With HISS, we obtain for BaMnPF (P4/nmm, No. 129) (remark: doubtful) a computed band gap of 1.0 eV. Calculations on K$_{2}$LiAs (R3m, No. 160) with PET-MAD-S 1.6 (machine-learned potential) yield a lowest optical phonon at the zone centre (negative if imaginary) of 104.2 cm⁻¹. Calculations on Sc2InAl2N5 (R-3m) (at 4 GPa) with PET-OMAD-S (machine-learned potential) yield a volume of 10 Å³ per atom. With DFT-r2SCAN, we obtain for Ru$_{2}$NiAl$_{3}$ (P4/mmm, No. 123) a phonon-limited resistivity at 300 K of 10 μΩ cm. Calculations on Ba$_{2}$SrMg (F-43m, No. 216) with DFT-PBEsol yield a formation energy of 0.0 eV per atom. Calculations on Cs$_{2}$Na$_{2}$ZrS$_{3}$Se (P1, No. 1) with DFT-r2SCAN yield a formation energy of -1.6 eV per atom. With DD-RSH-CAM, we obtain for hexagonal LiO (P63/mmc) (-1.5% uniaxial strain along [11-20]) a computed band gap of 7.0 eV. Experimentally, unstrained LiO (P63/mmc) has an optical gap of 3.0 eV (powder, 295 K, UV/Vis diffuse reflectance). With DFT-PBEsol, we obtain for K$_{3}$TeO$_{4}$Cl (P-43m, No. 215) a lowest optical phonon at the zone centre (negative if imaginary) of 74.94 cm⁻¹, a mean electronic relative permittivity of 2.538, a long-wavelength refractive index (mean over directions) of 1.593 and a birefringence (extraordinary less ordinary index) of 0.000. With r2SCAN+D3(BJ), we obtain for TiAs$_{2}$O$_{6}$H$_{2}$ (P-3, No. 147) an elastic constant C13 of 21.31 GPa, an elastic constant C33 of 38.33 GPa, an elastic constant C44 of 29.49 GPa and a Poisson's ratio (Hill average) of 0.146. With DFT-r2SCAN, we obtain for VRh (P2/m, No. 10) a lattice constant a of 4.484 Å, a lattice constant b of 2.754 Å, a lattice constant c of 6.538 Å, a density of 9.539 g/cm³, a mean distance to the nearest neighbour of 2.530 Å and a β of the conventional cell of 95.61 °. With SCAN0, we obtain for RbLiZnO$_{2}$ (I-4m2, No. 119) a computed smallest direct gap of 5.070 eV. With AM05, we obtain for NbW (Cmmm, No. 65) a volume of 16 Å³ per atom. With LDA+SOC, we obtain for ordered InAs$_{0.25}$Sb$_{0.75}$ (P3m1, No. 156) a density of states within about 0.2 eV of the Fermi level of 0.046 states/eV per atom. With DFT-HSE06, we obtain for MgTeO$_{4}$ (I-4, No. 82) a computed smallest direct gap of 5.068 eV. With PET-OMAD-S (machine-learned potential), we obtain for Ti$_{3}$InAl$_{2}$ (P4/mmm, No. 123) an elastic constant C44 of 94.07 GPa, a Poisson's ratio (Hill average) of 0.275, a longitudinal speed of sound in a polycrystal of 5.938 km/s, a transverse speed of sound in a polycrystal of 3.308 km/s and an elastic Debye temperature of 429.2 K. Calculations on 1T-vanadium diselenide ((0001) in-plane biaxial strain of +0.8%) with r2SCAN+D3(BJ) (remark: without LO-TO splitting) yield a highest zone-center phonon of 309 cm⁻¹.